Relaxed structures from a DFT study of interstitial Mo in ZrSiO4 (I41/amd)

They can include metastable forms and reference structures, such as a clean host or a free molecule. Learned potentials proposed many of the starting structures, and made any amorphous part.

A periodic cell (MoO64Si16Zr16, charge +4, atomic moments summing to 1.8 μB), relaxed in r2SCAN:
97
Lattice="6.6226 -6.6226 5.988 6.6226 6.6226 5.988 -6.6226 -6.6226 5.988" pbc="T T T"
Mo 1.648 0.121 1.492
O -1.229 -1.755 2.642
O 1.226 -1.491 2.648
Si -0.046 -1.636 3.745
Zr 3.439 1.689 3.792
O 3.334 -0.458 4.119
O 3.346 -2.9 4.192
O 0.064 -2.869 4.772
O -0.042 -0.393 4.78
Zr 0.033 -4.973 5.202
Si 3.31 -1.644 5.249
O -2.08 -4.856 5.52
O 4.475 -4.991 5.639
O 2.083 1.627 5.561
O 2.069 -4.986 5.673
O 4.533 1.67 5.66
O -4.584 -5.173 6.07
O 2.083 -1.651 6.302
O 4.532 -1.633 6.308
Zr 6.374 4.773 6.627
Si -3.061 -4.861 6.74
Zr -0.002 -1.667 6.737
Zr 6.615 -1.639 6.747
Si 3.267 1.644 6.688
Si 3.277 -4.975 6.751
O -0.043 -6.192 7.14
O -0.022 -3.755 7.144
O 6.454 -3.74 7.108
O 6.637 0.418 7.136
O 6.683 2.84 7.137
O 6.288 -6.201 7.216
O -2.992 -6.201 7.746
O 3.338 -6.193 7.822
O 3.318 -3.756 7.818
O 3.273 0.436 7.772
O 3.258 2.866 7.761
O -3.159 -3.74 7.854
Zr 3.274 -8.274 8.247
Si 0.017 -4.974 8.21
Si 6.356 -4.861 8.222
Zr 3.299 -1.668 8.224
Si 6.645 1.617 8.211
Zr -3.08 -8.472 8.335
O 1.249 -8.256 8.647
O 7.823 -1.697 8.642
O -1.136 -8.331 8.68
O 5.378 -1.684 8.671
O -1.235 -1.633 8.652
O 1.214 -1.649 8.66
O 7.88 -5.173 8.89
O 5.407 1.653 9.237
O -1.18 -4.99 9.323
O 1.226 -4.986 9.289
O 7.84 1.629 9.303
O 5.376 -4.858 9.443
Zr 3.364 1.656 9.6
Si 6.611 -1.683 9.728
Si -0.013 -1.644 9.712
Zr 9.891 1.598 9.748
Si 0.084 -8.294 9.753
Zr 3.262 -4.972 9.759
O 9.864 -2.897 10.146
O 9.895 -0.454 10.144
O 3.242 -9.54 10.154
O 3.325 -7.078 10.155
O 3.23 -2.868 10.189
O 3.339 -0.393 10.181
O 0.053 -9.52 10.803
O 0.024 -7.077 10.806
O -0.05 -2.9 10.769
O 6.676 -2.918 10.795
O -0.039 -0.458 10.843
O 6.592 -0.456 10.795
Zr -0.144 -11.557 11.17
Si 3.308 -8.306 11.222
Zr 0.025 -5.024 11.203
Si 9.833 -1.672 11.197
Si 3.341 -1.637 11.217
Zr 6.554 -4.966 11.349
O 2.078 -4.993 11.646
O 4.51 -4.968 11.713
O 2.096 -8.322 12.309
O 4.541 -8.306 12.278
O 4.523 -1.757 12.321
O 11.053 -1.709 12.27
O 8.668 -1.633 12.302
O 2.068 -1.491 12.312
Si 3.273 -5.006 12.738
Zr 6.643 -1.65 12.702
O 6.644 -6.186 13.178
O 6.66 -3.756 13.189
O 3.282 -6.205 13.813
O 3.234 -3.784 13.814
Zr 3.304 -8.261 14.204
Si 6.651 -4.978 14.262
O 5.385 -4.952 15.29
O 7.835 -4.996 15.389

A periodic cell (MoO64Si16Zr16, charge +2, atomic moments summing to 1.8 μB), relaxed in r2SCAN with forces of up to 0.29 eV/Å left:
97
Lattice="6.6226 -6.6226 5.988 6.6226 6.6226 5.988 -6.6226 -6.6226 5.988" pbc="T T T"
Mo 1.648 0.091 1.491
O -1.245 -1.755 2.677
O 1.22 -1.628 2.687
Si -0.039 -1.67 3.755
Zr 3.396 1.682 3.772
O 3.315 -0.442 4.13
O 3.332 -2.89 4.185
O 0.038 -2.886 4.811
O -0.04 -0.419 4.788
Zr 0.032 -4.98 5.209
Si 3.304 -1.646 5.237
O -2.065 -4.85 5.542
O 4.487 -4.971 5.63
O 2.076 1.631 5.59
O 2.076 -4.986 5.666
O 4.521 1.659 5.659
O -4.557 -5.085 5.953
O 2.08 -1.647 6.301
O 4.526 -1.632 6.303
Si 3.29 -4.976 6.738
Si -3.108 -4.868 6.731
Zr -0.007 -1.667 6.742
Zr 6.616 -1.642 6.729
Si 3.273 1.644 6.702
Zr 6.475 4.843 6.686
O -0.029 -6.188 7.145
O 6.477 -3.734 7.112
O 6.63 0.413 7.144
O 6.649 2.83 7.136
O 6.229 -6.191 7.23
O -0.015 -3.754 7.16
O -2.934 -6.191 7.732
O 3.324 -6.189 7.816
O 3.311 -3.755 7.802
O 3.279 0.431 7.783
O 3.259 2.859 7.781
O -3.181 -3.735 7.85
Zr 3.288 -8.282 8.235
Si 0.005 -4.976 8.224
Si 6.403 -4.868 8.231
Zr 3.302 -1.67 8.219
Si 6.633 1.623 8.216
Zr -3.18 -8.403 8.273
O 7.826 -1.686 8.642
O -1.161 -8.324 8.66
O 1.243 -8.259 8.652
O 5.385 -1.681 8.664
O -1.23 -1.633 8.659
O 1.215 -1.647 8.661
O 7.853 -5.085 9.008
O -1.192 -4.971 9.331
O 1.221 -4.986 9.295
O 5.398 1.64 9.252
O 7.836 1.63 9.302
O 5.361 -4.85 9.42
Zr 3.344 1.648 9.648
Si 0.047 -8.288 9.735
Si 6.614 -1.681 9.727
Si -0.009 -1.646 9.726
Zr 9.91 1.631 9.733
Zr 3.265 -4.98 9.753
O 3.257 -2.884 10.149
O 3.244 -9.537 10.161
O 3.321 -7.078 10.156
O 9.877 -2.888 10.153
O 3.335 -0.418 10.174
O 9.91 -0.448 10.15
O 0.04 -9.512 10.796
O 0.007 -7.069 10.799
O -0.037 -2.89 10.776
O 6.675 -2.915 10.789
O 6.596 -0.456 10.794
O -0.019 -0.441 10.832
Zr -0.099 -11.563 11.19
Si 3.304 -8.303 11.224
Zr 0.009 -4.99 11.214
Si 3.333 -1.67 11.207
Si 9.87 -1.665 11.215
Zr 6.57 -4.976 11.305
O 2.082 -4.992 11.648
O 4.518 -4.981 11.698
O 2.092 -8.31 12.308
O 4.534 -8.304 12.285
O 4.54 -1.755 12.283
O 11.078 -1.703 12.29
O 2.074 -1.628 12.274
O 8.675 -1.636 12.299
Si 3.285 -5 12.735
Zr 6.629 -1.659 12.716
O 6.639 -6.191 13.167
O 6.659 -3.762 13.17
O 3.287 -6.211 13.805
O 3.269 -3.793 13.815
Zr 3.304 -8.263 14.218
Si 6.644 -4.978 14.247
O 5.397 -4.965 15.292
O 7.84 -4.991 15.359

A periodic cell (MoO64Si16Zr16), relaxed in r2SCAN with forces of up to 0.34 eV/Å left:
97
Lattice="6.6226 -6.6226 5.988 6.6226 6.6226 5.988 -6.6226 -6.6226 5.988" pbc="T T T"
O -1.254 -1.746 2.694
O 1.204 -1.629 2.714
Zr 3.324 1.621 3.711
Si -0.043 -1.669 3.763
O 3.301 -2.895 4.182
O 3.344 -0.451 4.167
O 0.025 -2.886 4.824
O -0.05 -0.426 4.805
Zr 0.032 -4.982 5.209
Si 3.306 -1.667 5.24
O -2.037 -4.862 5.56
O 4.489 -4.94 5.627
O 2.069 1.614 5.625
O 2.078 -4.993 5.665
O 4.518 1.642 5.655
O -4.489 -4.957 5.776
O 2.08 -1.653 6.305
O 4.523 -1.664 6.313
Si 3.3 -4.977 6.732
Si -3.137 -4.889 6.718
Zr -0.011 -1.667 6.74
Zr 6.615 -1.656 6.719
Si 3.285 1.636 6.706
Zr 6.553 4.917 6.708
O 6.496 -3.728 7.141
O 6.622 0.41 7.149
O 6.648 2.836 7.14
O -0.006 -6.193 7.153
O 6.138 -6.181 7.236
O 0.001 -3.758 7.161
Mo -4.978 -6.451 7.473
O -2.851 -6.18 7.727
O 3.302 -6.191 7.81
O 3.298 -3.757 7.802
O -3.2 -3.729 7.827
O 3.296 0.422 7.789
O 3.265 2.854 7.784
Zr -3.262 -8.329 8.249
Zr 3.299 -8.288 8.221
Si -0.002 -4.978 8.23
Si 6.436 -4.892 8.245
Zr 3.306 -1.668 8.22
Si 6.632 1.63 8.215
O -1.227 -1.67 8.644
O 7.827 -1.677 8.647
O -1.177 -8.328 8.656
O 1.238 -8.281 8.658
O 1.216 -1.653 8.659
O 5.388 -1.676 8.665
O 7.793 -4.963 9.182
O 1.219 -4.991 9.298
O -1.194 -4.945 9.334
O 5.401 1.644 9.26
O 7.84 1.625 9.3
O 5.34 -4.867 9.406
Si 0.027 -8.311 9.735
Si -0.013 -1.672 9.72
Si 6.615 -1.674 9.729
Zr 9.938 1.644 9.732
Zr 3.327 1.654 9.684
Zr 3.267 -4.982 9.752
O 3.264 -9.517 10.148
O 3.274 -2.886 10.134
O 9.887 -2.9 10.147
O 3.31 -7.071 10.156
O 9.918 -0.457 10.155
O 3.349 -0.426 10.156
O 0.032 -9.527 10.805
O 0.002 -7.081 10.795
O -0.012 -2.901 10.776
O 6.652 -2.897 10.8
O -0.06 -0.456 10.792
O 6.603 -0.451 10.795
Si 3.302 -8.296 11.221
Zr -0.015 -4.982 11.217
Si 3.339 -1.67 11.198
Si 9.889 -1.685 11.217
Zr -0.024 -11.633 11.26
Zr 6.588 -4.972 11.274
O 2.079 -4.995 11.65
O 4.517 -4.978 11.689
O 2.086 -1.634 12.238
O 2.093 -8.302 12.306
O 4.531 -8.299 12.281
O 4.547 -1.745 12.27
O 8.675 -1.655 12.291
O 11.09 -1.707 12.297
Si 3.288 -4.992 12.736
Zr 6.617 -1.668 12.731
O 6.623 -6.202 13.161
O 6.654 -3.769 13.168
O 3.296 -6.213 13.799
O 3.27 -3.785 13.811
Zr 3.305 -8.276 14.227
Si 6.633 -4.989 14.244
O 5.4 -4.983 15.295
O 7.848 -5.014 15.325

A periodic cell (MoO64Si16Zr16, charge -2), relaxed in r2SCAN with forces of up to 0.43 eV/Å left:
97
Lattice="6.6226 -6.6226 5.988 6.6226 6.6226 5.988 -6.6226 -6.6226 5.988" pbc="T T T"
Mo 1.691 0.194 1.605
O -1.18 -1.662 2.649
O 1.257 -1.825 2.76
Zr 3.327 1.567 3.609
Si -0.004 -1.707 3.763
O 3.364 -2.915 4.231
O 3.333 -0.479 4.244
O 0 -0.451 4.793
O -0.052 -2.9 4.858
Zr -0.075 -4.994 5.263
Si 3.32 -1.696 5.292
O -2.165 -5.006 5.624
O 2.057 1.611 5.644
O 2.053 -4.973 5.69
O 4.508 -4.956 5.654
O 4.528 1.637 5.666
O 2.075 -1.7 6.331
O 4.528 -1.648 6.369
Si -3.548 -4.897 6.605
Si 3.3 -4.951 6.731
Zr 6.627 -1.644 6.724
Si 3.286 1.639 6.699
Zr 6.593 4.936 6.728
Zr -0.013 -1.675 6.752
O 0.007 -6.209 7.19
O -0.034 -3.767 7.173
O 6.473 -3.67 7.195
O 6.628 0.42 7.172
O 6.614 2.842 7.155
O 6.183 -6.165 7.253
O 3.298 -6.162 7.82
O -3.219 -3.726 7.768
O 3.298 -3.734 7.822
O 3.299 0.425 7.778
O 3.285 2.878 7.762
O -2.818 -6.277 7.908
Zr 3.353 -8.239 8.207
Si -0.016 -4.98 8.248
Si 6.641 1.642 8.243
Zr -3.212 -8.333 8.31
Si 6.437 -4.868 8.255
Zr 3.305 -1.632 8.261
O 7.828 -1.673 8.644
O -1.122 -8.347 8.661
O 1.29 -8.309 8.697
O -1.222 -1.662 8.672
O 1.21 -1.651 8.66
O 5.384 -1.641 8.71
O 1.22 -4.972 9.302
O 7.744 -4.967 9.253
O 5.413 1.648 9.297
O 7.842 1.641 9.326
O -1.178 -4.914 9.367
O 5.32 -4.855 9.403
Si -0.001 -1.659 9.739
Si 6.629 -1.666 9.742
Zr 3.315 1.75 9.681
Si 0.06 -8.314 9.756
Zr 3.257 -4.932 9.768
Zr 9.961 1.624 9.767
O 3.549 -9.364 10.029
O 9.9 -2.915 10.136
O 3.307 -6.989 10.173
O 3.258 -2.838 10.18
O 9.912 -0.473 10.157
O 3.294 -0.394 10.163
O -0.026 -9.5 10.84
O 0.017 -7.061 10.795
O 0.027 -2.888 10.796
O 6.668 -2.894 10.807
O -0.009 -0.459 10.824
O 6.636 -0.452 10.817
Si 3.347 -8.249 11.198
Zr -0.029 -4.964 11.234
Si 9.905 -1.704 11.209
Si 3.341 -1.605 11.242
O 2.188 -10.864 11.317
Zr 6.601 -4.984 11.266
Zr 0.183 -11.638 11.367
O 2.073 -4.953 11.677
O 4.514 -4.971 11.694
O 2.105 -8.275 12.253
O 4.543 -8.248 12.297
O 4.584 -1.719 12.268
O 8.697 -1.666 12.295
O 11.119 -1.699 12.282
O 2.128 -1.617 12.338
Zr 6.634 -1.681 12.746
Si 3.292 -4.995 12.756
O 6.588 -6.214 13.134
O 6.645 -3.781 13.167
O 3.271 -6.233 13.795
O 3.316 -3.797 13.835
Zr 3.31 -8.327 14.212
Si 6.601 -5.013 14.241
O 7.844 -5.073 15.262
O 5.374 -5.018 15.274

A periodic cell (MoO64Si16Zr16, charge +6), relaxed in r2SCAN with forces of up to 0.13 eV/Å left:
97
Lattice="6.6226 -6.6226 5.988 6.6226 6.6226 5.988 -6.6226 -6.6226 5.988" pbc="T T T"
O -1.221 -1.778 2.641
O 1.227 -1.845 2.595
Si 0.083 -1.85 3.693
Zr 3.371 1.543 3.842
O 3.27 -2.925 4.175
O 3.261 -0.498 4.167
O -0.172 -0.28 4.263
O 0.041 -2.839 4.912
Si 3.264 -1.715 5.239
Zr 0.016 -5.005 5.253
O -4.558 -5.16 5.633
O 2.116 -5.078 5.707
O -2.095 -4.889 5.713
O 4.593 -4.893 5.677
O 2.091 1.568 5.689
O 4.527 1.555 5.687
O 4.492 -1.734 6.299
O 2.047 -1.634 6.308
Zr 6.546 -1.624 6.589
Zr 6.677 4.751 6.636
Si -3.347 -5.071 6.693
Si 3.356 -4.913 6.705
Zr 0.035 -1.748 6.847
Si 3.307 1.547 6.755
O 6.834 -3.725 7.043
O -0.046 -6.215 7.128
O 6.57 2.769 7.139
O 0.038 -3.786 7.204
O 6.665 0.354 7.204
O 6.447 -6.313 7.31
O -3.733 -3.742 7.693
O 3.666 -6.231 7.77
O 3.341 0.37 7.838
O 3.299 2.775 7.814
O -3.295 -6.167 7.865
O 3.209 -3.804 7.864
Zr 3.171 -8.505 8.151
Zr -3.289 -8.311 8.229
Si -0.042 -5.029 8.229
Si 7.912 -3.687 8.207
Zr 3.318 -1.659 8.235
Si 6.629 1.586 8.265
O -1.228 -8.307 8.618
O 1.212 -8.209 8.63
O 5.423 -1.688 8.597
Mo 5.378 -6.34 8.669
O 7.843 -2.071 8.698
O -1.184 -1.692 8.674
O 1.237 -1.647 8.687
O 1.169 -5.123 9.318
O -1.255 -4.951 9.297
O 5.274 -4.731 9.3
O 5.415 1.659 9.341
O 7.851 1.663 9.326
O 7.87 -4.759 9.378
Si -0.024 -8.291 9.68
Si 6.539 -1.688 9.743
Zr 3.323 1.618 9.746
Zr 9.944 1.65 9.739
Si 0.03 -1.669 9.763
Zr 3.081 -4.803 9.878
O 3.585 -7.01 10.049
O 3.256 -9.471 10.136
O 9.99 -2.932 10.088
O 9.941 -0.482 10.129
O 3.391 -0.428 10.141
O 3.286 -2.829 10.183
O 0.014 -9.515 10.728
O 6.686 -0.445 10.737
O -0.087 -7.08 10.768
O 0.063 -2.949 10.771
O 6.505 -2.873 10.843
O -0.02 -0.487 10.866
Zr 0.02 -11.585 11.137
Si 3.366 -8.233 11.194
Zr -0.046 -5.035 11.247
Si 9.956 -1.728 11.185
Si 3.325 -1.598 11.244
Zr 6.658 -4.867 11.309
O 4.518 -4.958 11.646
O 2.06 -4.951 11.706
O 2.124 -8.128 12.249
O 4.579 -8.282 12.296
O 11.153 -1.761 12.294
O 8.714 -1.738 12.26
O 2.098 -1.616 12.295
O 4.535 -1.623 12.307
Si 3.329 -4.948 12.748
Zr 6.591 -1.651 12.713
O 6.611 -6.224 13.056
O 6.663 -3.774 13.158
O 3.309 -6.17 13.816
O 3.341 -3.745 13.811
Zr 3.444 -8.155 14.198
Si 6.629 -5.037 14.193
O 5.415 -5.045 15.269
O 7.85 -5.035 15.264

A periodic cell (MoO64Si16Zr16, charge -1, atomic moments summing to 0.9 μB), relaxed in r2SCAN with forces of up to 0.43 eV/Å left:
97
Lattice="6.6226 -6.6226 5.988 6.6226 6.6226 5.988 -6.6226 -6.6226 5.988" pbc="T T T"
Mo 1.7 0.172 1.655
O -1.192 -1.672 2.646
O 1.24 -1.839 2.726
Zr 3.36 1.593 3.653
Si -0.011 -1.715 3.755
O 3.369 -2.912 4.229
O 3.329 -0.476 4.234
O 0.003 -0.45 4.777
O -0.044 -2.901 4.853
Zr -0.055 -4.996 5.254
Si 3.321 -1.69 5.292
O -2.139 -5.012 5.623
O 2.057 1.616 5.626
O 2.06 -4.971 5.687
O 4.507 -4.947 5.658
O 4.522 1.638 5.658
O 2.078 -1.697 6.33
O 4.532 -1.647 6.366
Si -3.48 -4.927 6.611
Si 3.298 -4.948 6.739
Zr -0.009 -1.676 6.749
Zr 6.628 -1.638 6.726
Si 3.279 1.64 6.696
Zr 6.566 4.923 6.719
O 0.01 -6.206 7.189
O -0.029 -3.763 7.171
O 6.506 -3.695 7.171
O 6.627 0.421 7.171
O 6.608 2.841 7.15
O 6.191 -6.161 7.256
O 3.302 -6.162 7.823
O -3.267 -3.758 7.786
O 3.3 -3.731 7.828
O 3.291 0.428 7.776
O 3.282 2.879 7.755
O -2.817 -6.247 7.909
Zr 3.345 -8.242 8.213
Si -0.01 -4.976 8.244
Si 6.637 1.641 8.242
Zr -3.189 -8.337 8.328
Si 6.397 -4.865 8.254
Zr 3.304 -1.632 8.262
O 7.831 -1.674 8.64
O -1.118 -8.338 8.662
O 1.289 -8.301 8.693
O -1.223 -1.656 8.68
O 5.389 -1.657 8.705
O 1.209 -1.645 8.661
O 7.757 -4.993 9.189
O 1.218 -4.969 9.307
O 5.41 1.648 9.296
O 7.842 1.643 9.323
O -1.171 -4.901 9.368
O 5.315 -4.839 9.418
Si 6.633 -1.671 9.741
Si 0.003 -1.649 9.743
Zr 3.313 1.747 9.673
Si 0.065 -8.302 9.755
Zr 3.247 -4.936 9.777
Zr 9.947 1.624 9.763
O 3.517 -9.381 10.041
O 9.903 -2.907 10.135
O 3.312 -6.995 10.179
O 3.244 -2.839 10.193
O 9.91 -0.467 10.153
O 3.296 -0.39 10.173
O -0.022 -9.497 10.83
O 0.021 -7.057 10.799
O 0.025 -2.876 10.805
O 6.679 -2.904 10.8
O 6.636 -0.457 10.816
O 0.015 -0.446 10.836
Si 3.345 -8.255 11.203
Zr -0.02 -4.965 11.237
Si 9.902 -1.694 11.206
Si 3.343 -1.606 11.247
Zr 0.112 -11.604 11.301
O 2.183 -10.965 11.341
Zr 6.592 -4.985 11.274
O 2.072 -4.953 11.683
O 4.514 -4.971 11.699
O 2.103 -8.29 12.256
O 4.54 -8.265 12.304
O 4.581 -1.719 12.279
O 8.7 -1.663 12.295
O 11.117 -1.691 12.277
O 2.129 -1.572 12.355
Zr 6.64 -1.676 12.741
Si 3.293 -4.994 12.76
O 6.582 -6.213 13.132
O 6.632 -3.779 13.161
O 3.276 -6.231 13.8
O 3.316 -3.793 13.838
Zr 3.31 -8.321 14.209
Si 6.598 -5.009 14.232
O 7.838 -5.056 15.255
O 5.39 -5.012 15.298

A periodic cell (MoO64Si16Zr16, charge +1, atomic moments summing to 0.9 μB), relaxed in r2SCAN with forces of up to 0.36 eV/Å left:
97
Lattice="6.6226 -6.6226 5.988 6.6226 6.6226 5.988 -6.6226 -6.6226 5.988" pbc="T T T"
Mo 1.647 0.113 1.492
O -1.258 -1.756 2.683
O 1.199 -1.628 2.686
Zr 3.358 1.647 3.727
Si -0.049 -1.668 3.752
O 3.319 -2.893 4.19
O 3.337 -0.446 4.155
O 0.037 -2.883 4.812
O -0.049 -0.421 4.793
Zr 0.039 -4.981 5.201
Si 3.309 -1.658 5.243
O -2.045 -4.843 5.53
O 4.488 -4.954 5.631
O 2.069 1.621 5.598
O 4.515 1.648 5.649
O 2.079 -4.985 5.665
O -4.527 -5.041 5.89
O 2.082 -1.649 6.303
O 4.526 -1.65 6.315
Si 3.294 -4.975 6.738
Si -3.1 -4.886 6.713
Zr -0.008 -1.667 6.738
Zr 6.615 -1.651 6.728
Si 3.276 1.638 6.696
Zr 6.515 4.896 6.679
O -0.011 -6.188 7.145
O 6.49 -3.739 7.135
O 6.628 0.413 7.145
O 6.651 2.838 7.131
O -0.01 -3.754 7.156
O 6.159 -6.183 7.252
O -2.865 -6.183 7.71
O 3.306 -6.188 7.816
O 3.306 -3.755 7.806
O -3.193 -3.739 7.828
O 3.284 0.426 7.782
O 3.259 2.855 7.776
Zr 3.294 -8.285 8.222
Si 0.001 -4.975 8.223
Si 6.395 -4.886 8.249
Zr 3.302 -1.67 8.223
Si 6.636 1.632 8.208
Zr -3.22 -8.35 8.28
O 7.826 -1.684 8.643
O -1.229 -1.649 8.647
O -1.164 -8.324 8.662
O 1.243 -8.271 8.658
O 5.386 -1.682 8.67
O 1.214 -1.648 8.659
O 7.822 -5.041 9.073
O 5.401 1.644 9.246
O -1.193 -4.956 9.329
O 1.217 -4.986 9.296
O 7.839 1.63 9.3
O 5.341 -4.843 9.432
Si 0.04 -8.301 9.739
Si -0.014 -1.657 9.719
Si 6.617 -1.68 9.73
Zr 9.926 1.639 9.732
Zr 3.34 1.651 9.655
Zr 3.258 -4.98 9.762
O 3.258 -2.882 10.148
O 9.88 -2.897 10.143
O 9.909 -0.454 10.15
O 3.247 -9.53 10.153
O 3.315 -7.076 10.157
O 3.345 -0.421 10.169
O 0.037 -9.521 10.806
O 0.008 -7.077 10.801
O -0.025 -2.894 10.771
O 6.672 -2.908 10.797
O 6.603 -0.453 10.794
O -0.041 -0.445 10.808
Zr -0.062 -11.598 11.235
Si 3.301 -8.302 11.22
Zr -0.007 -4.982 11.214
Si 3.343 -1.669 11.21
Si 9.878 -1.679 11.211
Zr 6.574 -4.973 11.298
O 2.079 -4.992 11.651
O 4.516 -4.978 11.704
O 2.092 -8.308 12.307
O 4.533 -8.305 12.279
O 4.553 -1.755 12.278
O 11.081 -1.702 12.289
O 2.095 -1.628 12.275
O 8.674 -1.649 12.292
Si 3.282 -4.991 12.742
Zr 6.623 -1.662 12.73
O 6.634 -6.196 13.167
O 6.659 -3.767 13.174
O 3.289 -6.211 13.804
O 3.266 -3.784 13.819
Zr 3.305 -8.271 14.219
Si 6.641 -4.985 14.253
O 5.403 -4.975 15.301
O 7.848 -5.002 15.35

A periodic cell (MoO64Si16Zr16, charge +3, atomic moments summing to 2.8 μB), relaxed in r2SCAN with forces of up to 0.37 eV/Å left:
97
Lattice="6.6226 -6.6226 5.988 6.6226 6.6226 5.988 -6.6226 -6.6226 5.988" pbc="T T T"
Mo 1.647 0.109 1.492
O -1.235 -1.759 2.653
O 1.216 -1.567 2.657
Si -0.041 -1.654 3.747
Zr 3.407 1.689 3.782
O 3.322 -0.457 4.111
O 3.336 -2.899 4.186
O 0.051 -2.877 4.79
O -0.045 -0.409 4.782
Zr 0.033 -4.975 5.207
Si 3.305 -1.645 5.239
O -2.071 -4.846 5.534
O 4.488 -4.986 5.636
O 2.08 1.626 5.582
O 2.077 -4.989 5.669
O 4.527 1.661 5.66
O -4.574 -5.079 5.984
O 2.08 -1.647 6.297
O 4.526 -1.631 6.302
Si 3.289 -4.977 6.745
Si -3.106 -4.84 6.721
Zr -0.006 -1.666 6.741
Zr 6.614 -1.641 6.734
Si 3.273 1.643 6.699
Zr 6.41 4.775 6.653
O -0.039 -6.191 7.141
O 6.456 -3.727 7.107
O 6.63 0.412 7.14
O 6.664 2.825 7.136
O 6.287 -6.181 7.232
O -0.016 -3.755 7.152
O -2.992 -6.181 7.73
O 3.334 -6.192 7.82
O 3.312 -3.756 7.81
O 3.277 0.433 7.781
O 3.26 2.863 7.773
O -3.16 -3.728 7.855
Zr 3.279 -8.279 8.245
Si 0.006 -4.977 8.217
Si 6.401 -4.84 8.241
Zr 3.3 -1.669 8.22
Si 6.638 1.611 8.218
Zr -3.115 -8.471 8.306
O 1.242 -8.257 8.647
O 7.824 -1.689 8.642
O -1.153 -8.329 8.669
O 5.382 -1.682 8.668
O -1.23 -1.631 8.66
O 1.215 -1.646 8.665
O 7.87 -5.078 8.978
O 5.402 1.644 9.248
O -1.193 -4.986 9.324
O 1.219 -4.989 9.292
O 7.841 1.626 9.302
O 5.367 -4.846 9.429
Zr 3.349 1.651 9.631
Si 0.063 -8.293 9.742
Si 6.612 -1.679 9.727
Si -0.01 -1.645 9.724
Zr 9.907 1.605 9.744
Zr 3.264 -4.975 9.756
O 3.243 -9.534 10.157
O 3.325 -7.077 10.154
O 3.244 -2.876 10.17
O 9.872 -2.893 10.153
O 9.904 -0.454 10.151
O 3.341 -0.408 10.18
O 0.045 -9.517 10.796
O 0.013 -7.076 10.799
O -0.041 -2.9 10.776
O 6.675 -2.912 10.793
O 6.593 -0.455 10.796
O -0.026 -0.457 10.851
Zr -0.11 -11.557 11.181
Si 3.305 -8.301 11.224
Zr 0.012 -5.017 11.202
Si 3.335 -1.654 11.215
Si 9.854 -1.671 11.208
Zr 6.566 -4.973 11.322
O 2.077 -4.996 11.648
O 4.516 -4.977 11.702
O 2.093 -8.313 12.307
O 4.537 -8.306 12.282
O 4.531 -1.757 12.308
O 11.07 -1.708 12.282
O 2.078 -1.567 12.304
O 8.675 -1.635 12.303
Si 3.281 -5.012 12.733
Zr 6.638 -1.657 12.706
O 6.641 -6.19 13.168
O 6.658 -3.758 13.177
O 3.287 -6.212 13.809
O 3.254 -3.797 13.814
Zr 3.305 -8.262 14.213
Si 6.644 -4.98 14.25
O 5.392 -4.962 15.291
O 7.837 -4.997 15.366

A periodic cell (MoO64Si16Zr16, charge +5, atomic moments summing to 0.9 μB), relaxed in r2SCAN with forces of up to 0.19 eV/Å left:
97
Lattice="6.6226 -6.6226 5.988 6.6226 6.6226 5.988 -6.6226 -6.6226 5.988" pbc="T T T"
O 1.24 -1.846 2.596
O -1.207 -1.831 2.658
Si 0.098 -1.851 3.704
Zr 3.37 1.549 3.848
O 3.275 -2.915 4.176
O 3.275 -0.492 4.161
O -0.12 -0.308 4.314
O 0.063 -2.859 4.914
Si 3.268 -1.704 5.238
Zr 0.017 -5.006 5.259
O -4.562 -5.154 5.629
O 2.115 -5.057 5.707
O -2.098 -4.888 5.709
O 4.581 -4.889 5.675
O 2.084 1.586 5.677
O 4.526 1.568 5.69
O 4.495 -1.714 6.297
O 2.049 -1.618 6.3
Zr 6.545 -1.625 6.59
Zr 6.683 4.75 6.632
Si -3.35 -5.07 6.688
Si 3.353 -4.916 6.73
Zr 0.035 -1.738 6.826
Si 3.293 1.575 6.751
O 6.826 -3.72 7.044
O -0.042 -6.216 7.13
O 6.583 2.764 7.132
O 6.473 -6.325 7.226
O 0.031 -3.783 7.204
O 6.666 0.352 7.203
O -3.738 -3.742 7.69
O 3.612 -6.199 7.788
O 3.212 -3.761 7.847
O 3.328 0.387 7.83
O 3.291 2.803 7.811
O -3.293 -6.166 7.859
Zr 3.204 -8.449 8.168
Zr -3.286 -8.308 8.225
Si -0.028 -5.027 8.231
Si 7.904 -3.694 8.205
Zr 3.317 -1.655 8.236
Si 6.624 1.586 8.262
O -1.224 -8.311 8.619
O 1.217 -8.223 8.63
Mo 5.456 -6.383 8.633
O 5.424 -1.677 8.599
O 7.841 -2.078 8.7
O -1.188 -1.698 8.665
O 1.234 -1.648 8.671
O 1.184 -5.112 9.312
O -1.25 -4.957 9.296
O 5.409 1.656 9.335
O 7.844 1.661 9.328
O 5.254 -4.757 9.42
O 7.879 -4.771 9.365
Si -0.017 -8.301 9.679
Si 0.03 -1.678 9.746
Si 6.539 -1.689 9.745
Zr 3.311 1.631 9.732
Zr 9.935 1.656 9.755
Zr 3.146 -4.824 9.854
O 3.243 -9.482 10.146
O 3.567 -7.033 10.068
O 9.995 -2.923 10.091
O 9.943 -0.479 10.135
O 3.389 -0.421 10.141
O 3.278 -2.827 10.18
O 0.01 -9.521 10.731
O 6.691 -0.444 10.734
O -0.079 -7.086 10.764
O 0.061 -2.95 10.764
O 6.521 -2.867 10.848
O -0.016 -0.493 10.84
Zr 0.006 -11.603 11.145
Si 3.355 -8.243 11.2
Zr -0.031 -5.037 11.233
Si 9.96 -1.721 11.194
Si 3.33 -1.599 11.237
Zr 6.608 -4.886 11.267
O 2.057 -4.96 11.694
O 4.505 -4.963 11.694
O 4.569 -8.298 12.302
O 2.117 -8.139 12.262
O 11.162 -1.751 12.295
O 8.722 -1.724 12.266
O 2.104 -1.613 12.291
O 4.539 -1.624 12.304
Zr 6.606 -1.663 12.714
Si 3.298 -4.952 12.759
O 6.6 -6.229 13.059
O 6.645 -3.774 13.152
O 3.279 -6.174 13.83
O 3.311 -3.745 13.821
Zr 3.44 -8.157 14.202
Si 6.617 -5.034 14.185
O 5.403 -5.045 15.267
O 7.836 -5.035 15.261
